In6GaSb7 [#146] by r²SCAN (remark: doubtful: the gap is so narrow that the bands may be crossed or inverted) -> calculated lowest direct band-gap energy E_dir 0.047 eV
MgZn3S2Se2 [R3m] by PBEsol -> calculated lowest direct band-gap energy E_dir 1.531 eV
TiIrCoCu [F-43m] by PBEsol+SOC -> magnetic moment 0.1 Bohr magnetons per atom
C12H18Cd2Cl4N6Se2 [#2] by B1WC -> calculated electronic band gap 3.8 eV
Ta2PdSi2 [#127] by WC -> density of electronic states g(E) within roughly 0.2 eV on either side of the Fermi level 0.505 states/eV per atom
wurtz-stannite Ag2HgGeS4 by HSE06 -> calculated lowest direct band-gap energy E_dir 1.400 eV
Co10CuNi [#8] by PBEsol -> volume 10 Å^3/atom
Cu2FeSnS4 (CFTS) [#42] by PET-OMat-S (machine-learned potential) -> E_form -0.3 eV/atom [experiment: Cu2FeSnS4 (I-42m): formation enthalpy = -417.3 kJ/mol (298.15 K, calorimetry of reaction from binary sulfides)]